Computed values

| Compound | Symmetry | Case | Functional | V/N [Å³ per atom] | observed |
|---|---|---|---|---|---|
| Ge₃SiO₈ | P2/m, monoclinic | +0.8% uniaxial strain along [001] | PET-OMat-S (machine-learned potential) | 9.4 | - |
| calcite-type cadmium carbonate | - | - | DFT-r2SCAN | 11.6 | volume = 11.39 Å³/atom (diffraction) |